Calculated properties

| Compound | Symmetry | System | experiment | Functional | Remark | Result |
|---|---|---|---|---|---|---|
| orthorhombic MgCd2Se2Te | Cmc21, orthorhombic | - | - | DFT (r2SCAN) | - | calculated energy gap 1.15 eV |
| tetragonal TiW8 | I4/mmm, tetragonal | (110) face, t_film = 6.7 Å | - | EAM (force field) | - | specific surface energy 2.65 J/m² |
| AgCu | P21/m | (001) surface, 6.0 Å film | - | DFT (PBEsol) | - | density of states within about 0.2 eV of the Fermi energy 0.279 states/eV per atom |
| monoclinic Nb2Sn3S6Se4 | Cm, monoclinic | nanosheet, 2 monolayers | - | DFT (LDA) | doubtful | WF 5.74 eV |
| orthorhombic La2WN4 | Fddd, orthorhombic | (001) face, t_film = 9.8 Å | - | DFT (PBEsol) | - | E_vac − E_VBM 4.99 eV |
| Cu3SbSe4 | I-42m | - | - | GAM | - | density of states within about 0.4 eV of the Fermi energy 0.357 states/eV per atom |
| trigonal HfPd3Te7Se | P3m1, trigonal | substitutional P on the Te site (site 2 of 7), 1 out of 21 | - | rVV10 | - | density of states within about 0.4 eV of the Fermi energy 0.484 states/eV per atom |
| tetragonal VAu3 | I4/mmm, tetragonal | neutral vanadium vacancy defect, 32-atom supercell, Au-rich conditions | - | DFT (PBEsol) | - | E_form 0.77 eV |
| cubic NbW3 | Fm-3m, cubic | - | - | DFT (PBEsol) | - | density of states within about 0.2 eV of the Fermi energy 0.401 states/eV per atom; average Fermi velocity 8.011 10⁵ m/s; G_VRH 130.1 GPa; aggregate Young's modulus Y (VRH) 339.1 GPa; second-order elastic constant C11 494.1 GPa; second-order elastic constant C12 184.7 GPa |
| tetragonal Y2Pt3AlGe4 | P-4m2, tetragonal | substitutional Pb on the Ge site (site 3 of 3), 1 out of 16 | - | DFT (PBEsol) | - | substitutional energy 1.63 eV |
| monoclinic Pt5Ni4 | C2/m, monoclinic | (001) face, t_film = 7.6 Å | - | PBEsol+DMFT | - | maximum long-time d-shell magnetic moment in the paramagnetic phase 0.586 μB; largest instantaneous d-shell moment m_inst 1.071 μB; quasi-particle mass in units of the bare band mass 1.821 |
| cubic CrIrAl2 | Fm-3m, cubic | (110) face, t_film = 6.4 Å | - | hybrid DFT (HSE06) | - | calculated energy gap 0.00 eV |
| monoclinic CaMn2Bi2 | P21/m, monoclinic | - | CaMn2Bi2 (trigonal CaAl2Si2-type, P-3m1): ordered moment = 3.85 μB (for Mn, neutron diffraction) | PBEsol+SOC | not the ground state | density of states within about 0.2 eV of the Fermi energy 0.698 states/eV per atom; maximum site-projected spin moment 3.409 μB; magnitude of the largest atomic orbital magnetic moment 0.070 μB |
| SrCa2YSe4 | P2/m | neutral Ca-on-Se antisite (next to 3 Ca, 2 Sr and 1 Y), 32-atom cell, from the pure elements | - | hybrid DFT (HSE06) | doubtful: it includes the strain energy of another functional's geometry | E_form 8.16 eV |
| Mg3Zn5S5Te3 | P3m1 | neutral O interstitial, 48-atom cell | - | DFT (r2SCAN) | - | maximum host-atom displacement 0.542 Å |
| ZrSnS3Se | Cm | Br substituting for S (site 4 of 6), 16.7% Br | - | DFT (r2SCAN) | - | density of states within about 0.4 eV of the Fermi energy 0.168 states/eV per atom |